Q: What does PBEsol give for the YAgSi(010) surface (Pnma, No. 62) (8.3 Å film)?
A: The computed bandgap energy is 0.00 eV.

Q: What does HSEsol+SOC give for the (11-20) surface of BaSrIrGa (R3m) (6.5 Å film)?
A: The computed bandgap energy is 0.00 eV.

Task: estimate the PBEsol result for the Zr8NO2(10-10) surface (P-3m1, No. 164) (11.7 Å film).
Answer: computed bandgap energy 0.00 eV

Q: What does HSE06 give for the Rh2Pt(100) surface (I4/mmm, No. 139) (4.1 Å film)?
A: The computed bandgap energy is 0.00 eV.

Q: What does GW (G0W0 from HSE06) give for KAg3ZrS4 (P-43m, No. 215)?
A: The computed bandgap energy is 2.77 eV.

Task: estimate the HSE06 result for the YZnAsO(11-20) surface (R-3m, No. 166) (3.9 Å film).
Answer: computed bandgap energy 2.24 eV
Measurements on bulk YZnAsO (P4/nmm) find a band gap of 1.9 eV (optical).

Task: estimate the r2SCAN result for the V2Au(001) surface (C2/m, No. 12) (17.7 Å film).
Answer: computed bandgap energy 0.00 eV

Task: estimate the HSE06 result for ZnCdSn2O6 (R3).
Answer: computed bandgap energy 2.77 eV